First-principles data

- Ta4WRu3 (I4/mmm, no. 139): SevenNet-l3i5 (machine-learned potential) formation enthalpy -0.30 eV/atom
- PtAg3 (Pm-3m, no. 221): vdW-DF2 lowest zone-centre optic mode frequency (negative when imaginary) 85.74 cm⁻¹
- Ag2HgGeTe2Se2 (C2, no. 5): r2SCAN average volume per atom 29.1 A^3/atom
- YInSSe (R3m, no. 160): PBEsol (remark: without LO-TO splitting) highest optical phonon frequency at Γ 237 cm⁻¹
- WTiC2 (P31m): HSE06 average volume per atom 11.1 A^3/atom
- ordered Ag2Si0.5Ge0.5Te3 (Cm, no. 8): r2SCAN formation enthalpy -0.09 eV/atom
- AlZr3 (Pmm2, no. 25): r2SCAN+SOC mean density of states in a window of roughly ±0.2 eV centred on EF 0.956 states/eV per atom, mean Fermi speed 2.492 10⁵ m/s
- MgSn2S2Se (Immm, no. 71), on the lattice of MgPb2S2Se: LAK computed Eg^dir 1.368 eV
- Sr4PbTe5 (I4/m, no. 87): HISS computed Eg^dir 2.542 eV
- YAl2 (P6/mmm), -1% biaxial strain in the (0001) plane: r2SCAN computed band-gap energy 0.00 eV [measured: unstrained YAl2 (Fd-3m): band gap 0 eV (a metal, no gap)]
- MgInBr2Cl (P4/mmm): GAM average electronic part of the relative permittivity 4.022, orientationally averaged refractive index in the long-wavelength limit 2.006, ne − no 0.014
- WZ GaAs, +4.5% shear strain between [0001] and [11-20]: GFN1-xTB (tight binding) (remark: without LO-TO splitting) highest optical phonon frequency at Γ 217 cm⁻¹ [measured: GaAs (P63mc): highest zone-centre phonon 267 cm⁻¹ (nanostructure, Raman scattering at room temperature)]